Computed values

According to hybrid DFT (HSE06), GeHg$_2$Se$_4$ (I$\bar{4}$) has a computed band gap of 1.24 eV. Experimentally, it has a band gap of 1.17 eV (powder, UV-vis diffuse reflectance).
At the DFT (r2SCAN) level, ZrCo4Al8 (I4/mmm) shows a density of 5.12 g/cm³, an energy above competing phases of 48 meV/atom, a cohesive energy of 4.57 eV/atom and a states at Fermi level of 0.49 per eV per atom.
According to DFT (r2SCAN), lanthanum yttrium carbide (La$_2$YC$_6$) (C2/m) has a net moment of 0.00 μB per atom.
According to DFT (r2SCAN), SiTeY (Pnma) has an energy of formation of -0.93 eV per atom.
At the DFT (r2SCAN) level, Lu3Ni2Pb4 (P-6) shows a density of 11.96 g/cm³, an energy above competing phases of 99 meV/atom, a cohesive energy of 4.04 eV/atom and a states at Fermi level of 0.58 per eV per atom.
At the hybrid DFT (HSE06) level, Br$_5$ClLi$_2$Zr (Cc) shows a computed band gap of 3.97 eV.
According to DFT-PBE, Ca4PtSb2 (P4/mmm) has an energy of formation of -0.90 eV per atom.
According to DFT (r2SCAN), the Gd-Pd-Ga compound GdPdGa$_2$ (Cmcm) has a bulk modulus of 104 GPa.